Simulation summary

[DD-r2SCANH] cotunnite-type plumbous bromide, pressure: 2 GPa: computed band gap = 4.5 eV [expt.: PbBr2 (Pnma) at ambient pressure: band gap = 4.23 eV (from exciton spectrum)]
[SCAN] rutile tin(IV) oxide: computed band gap = 1.7 eV [expt.: band gap = 3.6 eV (bulk)]
[HISS] tetragonal Lu₄Ir₂AgAuC₂ (space group I4/mmm), sheared by +2.25% between the [100] and [001] axes: computed band gap = 0.0 eV
[LDA (VWN)] hexagonal YIr₃B₂ (space group P6/mmm): computed band gap = 0.0 eV
[HISS] D019 Ni₃In, (112̄0) biaxial strain, ε = +4.5% (remark: doubtful: the cell isn't fully relaxed): computed band gap = 0.0 eV [expt.: unstrained Ni3In (P63/mmc): band gap = 0 eV (a metal, no gap)]
[HSE06 hybrid DFT] trigonal Ga₆N₅P (space group P31m): computed band gap = 2.5 eV
[AM05] V3PtGeSi3 (space group P4mm): computed band gap = 0.0 eV
[GFN1-xTB (tight binding)] Ti2S (space group P63/mmc): computed band gap = 0.0 eV [expt.: Ti2S (Pnnm): band gap = 0 eV (metallic, no gap)]
[DFT (PBEsol)] orthorhombic Al₄AsP₃ (space group Amm2): computed band gap = 1.2 eV
[HSE06 hybrid DFT] monoclinic magnesium carbodiimide (space group C2/m): computed band gap = 5.0 eV
[HSE06 hybrid DFT] orthorhombic HfNbSi (space group Ima2), constrained to the HfWSi lattice: computed band gap = 0.0 eV
[HSE06 hybrid DFT] triclinic K₂Ag₂Cd₂SeS₃ (space group P1): computed band gap = 2.8 eV
[r2SCAN+rVV10] double perovskite LiLa₂NbO₆, sheared by +1.5% between the [001] and [010] axes: computed band gap = 3.9 eV
[HSE06 hybrid DFT] Sc2ZrPdPt2 (space group C2/c), +1% biaxial strain in the (001) plane: computed band gap = 0.0 eV
[SCAN0] ScAlTe3 (space group P21/m): computed band gap = 2.5 eV
[CAM-B3LYP] Ga7As5Sb2 (space group I-4m2), on the lattice of Al7As5Sb2 (remark: doubtful: the k-mesh, or the interpolation on it, may be too coarse): computed band gap = 4.5 eV
[DFT-LDA] tetragonal Mg₂Sc₂Pt₄B (space group I4/mmm): computed band gap = 0.0 eV
[rev-vdW-DF2] tetragonal ZnHgAl (space group P4/nmm): computed band gap = 0.0 eV
[sX-LDA] cubic Cs₂NaAsBr₆ (space group Fm3̄m), constrained to the Cs₂NaInBr₆ lattice: computed band gap = 2.9 eV
[r2SCAN+rVV10] hexagonal boron nitride (space group P6̄m2), pressure: 4.5 GPa: computed band gap = 4.8 eV [expt.: BN (P-6m2) at ambient pressure: optical gap = 6.04 eV (deep-UV cryogenic micro-photoluminescence of the exciton)]
[DD-r2SCANH] orthorhombic CdBe₂S₂Se (space group Imm2): computed band gap = 3.2 eV
[DFT-LDA] orthorhombic SrMg₃O₄ (space group Cmmm): computed band gap = 3.4 eV
[N12] HfTiTa8Mo2 (space group P-1): computed band gap = 0.0 eV
[HSE06 hybrid DFT] monoclinic AlGa₃As₂Sb₂ (space group C2): computed band gap = 1.3 eV
[HSE06 hybrid DFT] tetragonal Sc₂Se (space group I4/mmm), constrained to the Sc₂Te lattice: computed band gap = 0.0 eV
[HSE06 hybrid DFT] monoclinic BeCdSn₂Sb₃As (space group Cm): computed band gap = 0.0 eV
[HISS+SOC] tetragonal GePb₃ (space group I4̄2d): computed band gap = 0.0 eV
[HSE06 hybrid DFT] monoclinic La₆N₄SO (space group C2/m): computed band gap = 0.0 eV
[r2SCAN meta-GGA] orthorhombic CaLaPd₆Au₄ (space group Immm): computed band gap = 0.0 eV
[r2SCAN meta-GGA] TiInSi (space group Cmcm): computed band gap = 0.0 eV
[HSE06 hybrid DFT] rhombohedral CsErS₂ (space group R3̄m): computed band gap = 3.0 eV
[DFT-LDA] tetragonal W₄VRu (space group P4/mmm): computed band gap = 0.0 eV